Simulation summary

La2IrZn (Amm2) | r2SCAN | shear modulus G: 10.2 GPa | elastic modulus (E): 28.8 GPa | Poisson's ratio: 0.41 | ρ_calc: 8.62 g/cm³ | hydrostatic bulk modulus: 51.1 GPa | universal elastic anisotropy (A_U): 5.2
LaAg2Sn (P63/mmc, #194) | r2SCAN | volume per atom: 24 Å^3/atom
Hf2TiNi3PdAs4 (Pm, #6) | r2SCAN | minimum nickel–arsenic bond distance d_min: 2.34 angstrom | minimum palladium–arsenic bond distance d_min: 2.49 angstrom | minimum titanium–arsenic bond distance d_min: 2.50 angstrom | minimum hafnium–arsenic bond distance d_min: 2.70 angstrom
Ta2Pd4Pt (C2/m, #12) | r2SCAN | plasma frequency: 3.50 eV | rms band velocity at the Fermi level: 3.87 ×10⁵ m/s | product of resistivity and mean free path: 17.3 ×10⁻¹⁶ Ω m² | min. plasma freq.: 2.69 eV | maximum plasma frequency: 4.13 eV | resistivity scaling figure of merit ρλ for the best axis: 11.9 ×10⁻¹⁶ Ω m²
C15H8F2O (Pmn21) | r²SCAN+rVV10 shifted to the HSE06 gap | index of refraction for a-polarized light (589 nm): 2.20 | real part of the refractive index for E ∥ b at 589 nm: 1.58 | refractive index for 589 nm light polarised parallel to the c-axis: 1.85
C4H3KO4 (Pbcm) | r²SCAN+rVV10 | 2p-projected electron count per O site in the occupied bands: 4.7 | DOS-weighted average of E − E_VBM over occupied O 2p states: -2.68 eV
Y3Pd2Zn (P-3m1, #164) | r2SCAN | CIE 1976 lightness: 72 | colour parameter a*: 3 | color parameter b*: 19 | colour coordinate C* (CIELAB): 19
Y2CoPt (Pmc21, #26) | r2SCAN | minimum cobalt–platinum bond distance d_min: 2.59 angstrom | minimum yttrium–cobalt bond distance d_min: 2.93 angstrom | minimum yttrium–platinum bond distance d_min: 2.94 angstrom
MnPtZn4 (P21/m, #11) | r2SCAN | g(E_F): 0.28 per eV per atom
Li3(N2H4)(BH4)3 (P21, #4) | r2SCAN | volume per atom: 8 Å^3/atom; vs measured: volume 8.70 Å³/atom (298 K, diffraction)
La2V2N5 (P1, #1) | r²SCAN shifted to the HSE06 gap | theoretical absorption onset energy minus bandgap: 0.00 eV | direct absorption edge (α = 10 μm⁻¹): 1.62 eV | direct optical absorption coefficient α at λ = 589 nm: 21 per μm | ideal PCE at 0.5 μm absorber thickness (direct transitions only): 32.1 %
V12PtGe3 (Pmmm, #47) | r2SCAN | average Bader volume of V: 11.4 Å³ | average Bader volume of Pt: 22.0 Å³ | average Bader volume of Ge: 18.3 Å³